With HSE06, we obtain for SrCa2NAs (space group P4/mmm) a ρ of 3.702 g/cm³, a ⟨d$_{NN}$⟩ of 2.612 Å, a unit-cell parameter a of 4.771 Å, a lattice parameter c of 5.059 Å and an As-site bond length averaged over the 12 nearest neighbours of 3.442 Å.
Calculations on cubic HgRa$_{2}$SeO$_{6}$ (space group Fm$\bar{3}$m) with PBEsol yield a bulk elastic modulus of 111 GPa.
With r2SCAN, we obtain for Ti$_3$Pb (space group Cmcm, orthorhombic) an average volume per atom of 18.4 Å³/atom.
Measurements on CaH2 (Pnma) find a volume of 12.25 Å³/atom (150 K, diffraction). With SCAN+rVV10, we obtain for CaH$_2$ (space group Fm-3m, cubic) an average volume per atom of 13.1 Å³/atom.
With r2SCAN, we obtain for La3O4At (space group P4/mmm) an average volume per atom of 21.5 Å³/atom.
Calculations on LiTiPdGa (space group F-43m, cubic) with SOGGA yield a heat of formation of -0.60 eV atom⁻¹.
With optB88-vdW, we obtain for Pb$_2$TeI$_2$ (space group R-3m, rhombohedral) a bulk elastic modulus of 19 GPa.
Calculations on BaCuSn$_3$ (space group I4mm, tetragonal) (+1% equibiaxial strain in (100)) with WC yield an electronic DOS in a window of about ±0.2 eV centered on the Fermi energy of 0.280 states/eV per atom.
With PET-OMAD-S (machine-learned potential), we obtain for Au$_5$Cu$_3$ (space group P4/mmm, tetragonal) an elastic constant C$_{44}$ of 44.44 GPa, a ν (Hill average) of 0.398, a longitudinal sound velocity v$_l$ (polycrystalline) of 3.510 km/s, a S-wave velocity of the polycrystalline material of 1.443 km/s and an elastic Debye temperature θ$_D$ of 197.7 K.
Experiment gives BiVO4 (monoclinic scheelite (clinobisvanite), C2/c) a highest zone-centre phonon of 826 cm⁻¹ (powder, Raman spectroscopy). Calculations on BiVO$_4$ (space group C2/m, monoclinic) with PBEsol (remark: without LO-TO splitting) yield a highest Γ-point phonon frequency of 897 cm^-1.
With HISS, we obtain for BaY2O2 (space group I4/mmm) an elastic constant C$_{33}$ of 60.66 GPa, an elastic constant C$_{44}$ of 8.19 GPa and a ν (Hill average) of 0.271.
With LDA, we obtain for SrMg2Y (space group Fm-3m) (remark: without LO-TO splitting) a highest Γ-point phonon frequency of 204 cm^-1.
Calculations on RbLiWO$_4$ (space group I-4, tetragonal) (-3.6% [001] uniaxial strain) with HSE06 yield a lowest optical phonon frequency at Γ (imaginary shown as negative) of 74.80 cm^-1.
Calculations on CdSb2 (space group Pna21) with r2SCAN yield an average volume per atom of 36.0 Å³/atom.
With SevenNet-l3i5 (machine-learned potential), we obtain for Hg$_3$PtSn$_8$ (space group Pm-3m, cubic) (at the lattice parameters of Zn$_3$PtSn$_8$) (remark: without LO-TO splitting) a highest Γ-point phonon frequency of 160 cm^-1.
Calculations on Cu$_4$Ni$_2$Sn$_3$Sb$_3$ (space group R32, rhombohedral) (+1% equibiaxial strain in (11-20)) with PBEsol yield an average volume per atom of 18.0 Å³/atom.